First-principles data

Compound; Symmetry; Case; lab value; Functional; Remark; Result
GaBAsSb; #160; (11-20) slab, 7.7 Å film; -; WC; -; electron affinity χ 4.3 eV
cadmium dichloride; #166; two-dimensional (2D) nanosheet, 5 layers; -; PBE+D3(BJ); -; electron affinity χ 4.4 eV
Ga2AlAsN2; Pm; -; -; DFT (PBEsol); -; ΔE_mix vs. Pm Ga2AlN3 and Pm Ga2AlAs3 313.9 meV per atom
fcc palladium; -; -; volume 14.71 Å³/atom (diffraction); DFT (r2SCAN); -; V/N 15 Å^3/atom
tungsten sulfide selenide; -; two-dimensional (2D) nanosheet; -; HSE06@PBE; -; calculated band gap 2.3 eV
SnGeSi2O8; #1; -; -; DFT (PBE); doubtful; harmonic mean of the directional hole effective masses 4.746 m_e
B2 YCu; -; (110) slab, 9.7 Å film; -; DFT (PBE); -; surface energy per unit area 1.1 J m⁻²
Zr5TiO6; #174; -; -; WC; -; D(E) averaged from about 0.4 eV below to about 0.4 eV above E_F 0.131 states/eV per atom